DFT results

Within r2SCAN+U, trigonal Fe1 O6 Rh2 (P-31m) is found to have a modulus of elasticity in shear of 76.8 GPa, a Young modulus of 203 GPa, a Poisson's ratio of 0.32, a ρ_calc of 6.36 g/cm^3, a bulk modulus of 185 GPa and an elastic anisotropy index Aᵁ of 0.67.
Within r2SCAN+rVV10, tetragonal Cs1 H2 S2 Tl1 (I4/m) is found to have an average net Bader charge per Cs atom of 0.80 e, an average net Bader charge per Tl atom of 0.58 e, an average net Bader charge per H atom of -0.05 e and an average net Bader charge per S atom of -0.64 e.
hexagonal C2 Cr4 Ge1 Sn1 (P-6m2) was studied in r2SCAN, where its principal component of the electric field gradient at the tin site equals -23.3 ×10²¹ V/m², its η of the EFG at Sn equals 0.00, its principal component of the electric field gradient at the germanium site equals -18.7 ×10²¹ V/m², its η of the EFG at Ge equals 0.00, its size of the Ge NMR quadrupolar coupling C_Q equals 88.7 MHz and its highest nuclear quadrupole resonance frequency of germanium equals 14.8 MHz.
tetragonal Mg3 Sc4 Zn1 (P4/mmm) was studied in r2SCAN, where its worst-axis ρ_0λ equals 28.1 ×10⁻¹⁶ Ω m².
Within r2SCAN, cubic In3 S3 Se1 (I-43m) is found to have a V/N of 23.3 Å^3/atom.
monoclinic Hg3 Se2 Tl1 (C2/m) was studied in r2SCAN+rVV10, where its occupied Se 4p band center relative to the Fermi level equals -2.93 eV.
Within r2SCAN, monoclinic C1 Hf4 Te5 (C2/m) is found to have a lightness (L*) of 67, a CIELAB a* of -2, a b* of 2 and a chroma in the CIE L*a*b* colour space of 3.
Fe3NiRh6 (P21/m) was studied in r2SCAN, where its density of states at the Fermi level equals 0.80 per eV per atom.
Within r2SCAN, hexagonal Cu5 Sc1 (P6/mmm) is found to have a bulk modulus K of 134 GPa.
Within r2SCAN, Pd5Pt4Ag (P4/mmm) is found to have a Re(ε) at 633 nm of -20 and an imaginary part of the dielectric constant at a wavelength of 633 nm of 19.
ScHf2Sb (Cmcm) was studied in r2SCAN, where its average interband ε₂ between 800 and 2500 nm equals 28.
Within r2SCAN, Sc3Rh2Zn (P4/mmm) is found to have an average interband ε₂ between 800 and 2500 nm of 28.
LiUI4 (C2/m) was studied in r2SCAN+rVV10 shifted to the HSE06 gap, where its n (λ = 589 nm, E at 39° to c) equals 2.16, its 589 nm refractive index along an indicatrix axis inclined at 29° to a equals 2.21 and its refractive index along the b axis at 589 nm equals 2.50.
In experiments on C1 Co1 O3 (R-3c), the density is 4.13 g/cm³ (288 to 298 K). In experiments on C1 Co1 O3 (calcite structure, R-3c), the bulk modulus is 125 GPa (powder, 300 K, high-pressure energy-dispersive XRD). Within r2SCAN+U, orthorhombic C1 Co1 O3 (Cmcm) is found to have a modulus of elasticity in shear of 43.6 GPa, a Young modulus of 117 GPa, a Poisson's ratio of 0.34, a ρ_calc of 4.04 g/cm^3, a bulk modulus of 116 GPa and an elastic anisotropy index Aᵁ of 2.2.
Within r2SCAN+U, monoclinic Cu1 F4 Ni1 (Pc) is found to have a minimum Cu–F interatomic distance of 1.87 Å and a minimum Ni–F interatomic distance of 1.99 Å.
tetragonal Al8 Cr1 (I4/mmm) was studied in r2SCAN, where its ΔH_f equals -0.03 eV per atom.